DFT results

Calculations on Co-site Fe in cubic SrLaCoH6 (F-43m, #216) (1/8 substitution) with DFT-PBEsol yield a lattice constant a of 7.270 Å, a mean distance from the doped site to its 6 nearest neighbours of 1.621 Å and a change in volume per atom of -0.031 %.
With HSE06+D3, we obtain for monoclinic LiYBr4 (P2/m, #10) a lattice constant a of 6.822 Å, a lattice constant b of 4.074 Å, a lattice constant c of 6.920 Å, a density of 3.780 g/cm³, a mean distance to the nearest neighbour of 2.768 Å and a mean distance from Br to its 3 nearest neighbours of 2.787 Å.
With DFT-r2SCAN, we obtain for tetragonal CsAuBr3 perovskite (I4/mmm) a lattice constant a of 7.794 Å, a lattice constant c of 11.48 Å, a density of 5.425 g/cm³, a mean distance to the nearest neighbour of 2.762 Å and a shortest distance between two atoms of 2.442 Å. In the lab, it shows a = 7.787 Å (tetragonal distorted perovskite, single crystal, 298 K, single-crystal X-ray diffraction).
With DFT-r2SCAN, we obtain for S-site Te in monoclinic Cu2B2SSe3 (C2, #5) (1/4 substitution) a lattice constant a of 10.90 Å, a lattice constant b of 5.287 Å, a lattice constant c of 5.241 Å, a mean distance from the doped site to its 2 nearest neighbours of 2.237 Å and a change in volume per atom of 2.949 %.
With DFT-r2SCAN, we obtain for Mn-site Fe in tetragonal Hf2MnRh (P4/mmm, #123) (1/8 substitution) a lattice constant a of 3.193 Å, a lattice constant c of 6.381 Å, a mean distance from the doped site to its 8 nearest neighbours of 2.730 Å and a change in volume per atom of -0.009 %.
With DFT-r2SCAN, we obtain for tetragonal Ca4Zn3In (I4/mmm, #139) a lattice constant a of 5.268 Å and a lattice constant c of 14.69 Å.
Calculations on Al-site Pb in tetragonal Pt3Al (P4/mbm, #127) (1/8 substitution) with DFT-PBEsol yield a lattice constant a of 5.511 Å, a lattice constant c of 7.814 Å and a change in volume per atom of 1.883 %.
With DFT-HSE06, we obtain for tetragonal Rb2K2OBr2 (I4/mmm, #139) a lattice constant a of 5.217 Å, a lattice constant c of 17.42 Å, a density of 2.977 g/cm³, a mean distance to the nearest neighbour of 2.905 Å and a shortest distance between two atoms of 2.608 Å.
Calculations on monoclinic Nb4Au (C2/m, #12) with DFT-r2SCAN yield a lattice constant a of 13.59 Å, a lattice constant b of 4.796 Å, a lattice constant c of 2.743 Å, a density of 10.62 g/cm³, a mean distance to the nearest neighbour of 2.743 Å and a β of the conventional cell of 96.37 °.
With DFT-r2SCAN, we obtain for Zn-site Hf in rocksalt ZnO (Fm-3m, #225) (1/27 substitution) a lattice constant a of 4.313 Å, a mean distance from the doped site to its 6 nearest neighbours of 2.097 Å and a change in volume per atom of 3.256 %.
With DFT-r2SCAN, we obtain for monoclinic La3PSe2 (C2/m, #12) a lattice constant a of 7.444 Å, a lattice constant b of 12.90 Å and a lattice constant c of 7.497 Å.
With DFT-r2SCAN, we obtain for W-site Lu in orthorhombic WAlO4 (Cmmm, #65) (Lu doping level: 25%) a lattice constant a of 6.416 Å, a lattice constant b of 6.538 Å, a lattice constant c of 2.967 Å, a mean distance from the doped site to its 6 nearest neighbours of 2.136 Å and a change in volume per atom of 4.742 %.